rhombohedral Pb4HgS2Se3 (R3m) | AM05 | formation enthalpy: -0.34 eV/atom
cubic TiAl3, uniaxial [110] strain of +1% | MEAM (force field) (remark: without LO-TO splitting) | top zone-centre optical mode: 374 1/cm
SrAuZnGa2 (I-4m2) | PET-OMAD-S (machine-learned potential) | volume per atom: 20.3 Å³ per atom
rhombohedral CsGeBr3 (R3m) | HSE06 | volumetric mass density: 3.905 g/cm3 | average distance from each atom to its closest neighbor: 2.828 angstrom | a: 7.999 angstrom | lattice constant c: 10.25 angstrom | mean radius of the first coordination shell around the bromine site: 2.534 angstrom [experiment: a = 7.899, c = 9.998 Å (powder X-ray diffraction)]
triclinic Hg2AsI2 (P-1), P = 4 GPa | PET-MAD-S 1.6+D3(BJ) (machine-learned potential) (remark: without LO-TO splitting) | top zone-centre optical mode: 258 1/cm
hexagonal ZnMoN2 (P63/mmc) | PET-MAD-S 1.6+D3(BJ) (machine-learned potential) | Voigt–Reuss–Hill shear modulus: 136.4 GPa | VRH Young's modulus: 353.3 GPa | elastic stiffness constant C11: 569.9 GPa | elastic stiffness constant C12: 181.1 GPa | elastic stiffness constant C13: 146.2 GPa | elastic stiffness constant C33: 505.4 GPa
plattnerite (PbO2), +0.5% equibiaxial strain in (110) | PBEsol | volume per atom: 14.3 Å³ per atom [experiment: unstrained PbO2 (P42/mnm): volume 13.87 Å³/atom (diffraction)]
monoclinic Li3TaO4 (C2/m), -1% equibiaxial strain in (001) | DSH | computed lowest direct bandgap: 5.483 eV [experiment: unstrained Li3TaO4 (alloy, Fm-3m): smallest direct gap 4.95 eV (diffuse reflectance)]
Hf2NiSn3 (R-3m), on the lattice of Hf2NiAl3 | PBEsol | lowest ω_opt(Γ) (< 0 if imaginary): -51.05 1/cm
monoclinic CaPbCdO2I2 (Cm) | r2SCAN | one-third of the trace of the high-frequency dielectric tensor: 4.970 | directionally averaged long-wavelength refractive index: 2.229
Ta3CN2 (Cm) | r2SCAN | formation enthalpy: -1.01 eV/atom
triclinic MgGaAlSeSTe2 (P1), +0.5% equibiaxial strain in (010) | evGW@r2SCAN | computed lowest direct bandgap: 3.582 eV
cubic ZrRh2 (Fd-3m) | MACE-MPA-0 (machine-learned potential) | formation enthalpy: -0.62 eV/atom
PdPt2Te3Se3 (R3) | HSE12 | electronic density of states near the Fermi level (within about 0.4 eV): 0.255 states/eV per atom
orthorhombic CuRh3Al4 (Pmmm) | WC | computed E_gap: 0.00 eV
hexagonal PtZn3 (P63/mmc) | r2SCAN+SOC | electronic density of states near the Fermi level (within about 0.2 eV): 0.285 states/eV per atom
orthorhombic Sr2InSi (Amm2) | PBEsol (remark: without LO-TO splitting) | top zone-centre optical mode: 238 1/cm
rhombohedral MgCd4Se5 (R3m) | vdW-DF-cx | CBM effective mass: 0.08 m_0
monoclinic La6Ge2Se3S (C2) | PET-OMAD-S (machine-learned potential) | formation enthalpy: -1.61 eV/atom
tetragonal Ta3Cr5 (P4/mmm) | LAK | electronic density of states near the Fermi level (within about 0.2 eV): 0.594 states/eV per atom
trigonal RbKAu2Se2 (P-3m1) | PET-OMat-S+D3(BJ) (machine-learned potential) (remark: without LO-TO splitting) | top zone-centre optical mode: 146 1/cm
Cs3AgTe (P63/m) | rev-vdW-DF2 (remark: doubtful: it includes the strain energy of another functional's geometry) | formation enthalpy: -0.62 eV/atom
hexagonal Nb4WC2N3 (P-6m2) | MACE-MPA-0 (machine-learned potential) | lowest ω_opt(Γ) (< 0 if imaginary): 71.14 1/cm
monoclinic Al2TeS (C2/m) | rev-vdW-DF2 | CBM effective mass: 0.38 m_0
B20 ReSi | PBEsol | lowest ω_opt(Γ) (< 0 if imaginary): 129.7 1/cm
rhombohedral GeHfO3 (R3m) | TASK | hole effective mass (harmonic mean over directions): 1.697 m_0
monoclinic Ca3TaO4 (P2/c) | r2SCAN | volume per atom: 12.5 Å³ per atom
monoclinic InGaAlSb3 (Cm) | PET-OMAD-S (machine-learned potential) (remark: without LO-TO splitting) | top zone-centre optical mode: 303 1/cm
orthorhombic WCu3Al4 (Cmmm) | PBEsol | bulk modulus K: 150 GPa
W2Si (I4/mcm) | r2SCAN+SOC | formation enthalpy: -0.12 eV/atom
tetragonal Na5PS (P4/mmm) | SevenNet-l3i5 (machine-learned potential) | formation enthalpy: -0.62 eV/atom
tetragonal Tl3RbS2 (P-4m2), P = 0.5 GPa | HSE06 | volume per atom: 34.1 Å³ per atom